Simulation summary

When CrSnF8 (space group Cmmm) is calculated with DFT-HSE06, the calculated least direct gap is 2.62 eV.
We ran DFT-r2SCAN on RbNiSnO4 (space group C2/m) and found that its calculated band gap is 0.59 eV.
When CsLaI3 (space group P6_3/mmc) is calculated with r2SCAN+rVV10, the magnetic moment is 0.00 μB/atom.
We ran DFT-r2SCAN on Pa2VO6 (space group C2/m) and found that its largest atomic moment is 2.15 μB, its magnetisation is 0.00 T, its size of the spin polarisation at Fermi level is 0.0 % and its lead of parallel spins over the best other order is -4 meV per magnetic atom.
We ran DFT-r2SCAN on CuTe (space group Cmcm) and found that its volume is 24.7 Å³/atom. As measured, CuTe (Pmmn) has a volume of 22.45 Å³/atom (diffraction).
We ran r2SCAN+rVV10 on NbOS (space group P4/nmm) and found that its volume is 12.9 Å³/atom.
When GdRu6As4 (space group P-6m2) is calculated with DFT-r2SCAN, the density is 10.44 g/cm³, the energy above competing phases is 13 meV/atom, the cohesive energy is 5.33 eV/atom and the states at Fermi level is 0.43 per eV per atom.
We ran the learned potential PET-MAD, at its own relaxed structure and not DFT's on Sc2Ti2B5C (space group Cmcm) and found that its volume in a learned potential, at its own relaxed structure is 10.40 Å³ per atom, its formation energy in a learned potential, at its own relaxed structures is -0.913 eV per atom and its energy above rivals in a learned potential, at its own relaxed structures is 72 meV per atom.